ordered Al0.75Ga0.25As (No. 215), (111) plane strained biaxially by -1.5% by PBEsol (remark: without LO-TO splitting) => maximum zone-center phonon frequency (no LO-TO splitting) 382 cm-1
ordered Mg0.75Zn0.25Se0.25Te0.75 (No. 160) by PBE => mass density 3.978 g/cm³, average distance from each atom to its closest neighbor 2.681 Å, cell length a 4.449 Å, unit-cell edge length c 43.84 Å, average nearest-neighbor distance at the 4-coordinate Mg site 2.756 Å
TiTaC2 (No. 166), keeping the HfTaC2 lattice by r2SCAN => DOS within ~0.2 eV of E_F 0.313 states/eV per atom, average Fermi velocity 6.624 10⁵ m/s
CoRu3 (No. 187), keeping the CoCu3 lattice by PBE (remark: doubtful) => highest spin moment of any atom 0.001 Bohr magnetons
MgZn3O4 (P3m1) by PET-OMat-S (machine-learned potential) => V/N 12.4 Å3/atom
δ-WN (P-6m2) by PET-OMAD-S (machine-learned potential) => compression modulus 361 GPa [lab value: bulk modulus = 342 GPa (powder, hydrostatic volume compression)]
NaCl-type LaSb by PBE => compression modulus 53 GPa [lab value: bulk modulus = 71.5 GPa]
ReTe2, sheet by RPBE (remark: without LO-TO splitting) => maximum zone-center phonon frequency (no LO-TO splitting) 217 cm-1
trigonal Se (P3121), at 1 GPa by PBE => enthalpy difference with respect to the C2/m structure -128.9 meV per atom
Pb2SbAsTe5 (No. 156) by rev-vdW-DF2 => mass density 7.191 g/cm³, average distance from each atom to its closest neighbor 3.086 Å, cell length a 4.369 Å, unit-cell edge length c 17.45 Å, average nearest-neighbor distance at the 6-coordinate Pb site 3.224 Å
NbPt2S2Te4 (No. 156), (0001) plane strained biaxially by -1% by PBE+D3(BJ) => theoretical bandgap 0.00 eV
InWO2 (R-3m) by PET-OMAD-S (machine-learned potential) => second-order elastic constant C11 151.5 GPa, second-order elastic constant C12 127.0 GPa, second-order elastic constant C13 -23.14 GPa, second-order elastic constant C33 71.47 GPa, second-order elastic constant C44 -17.17 GPa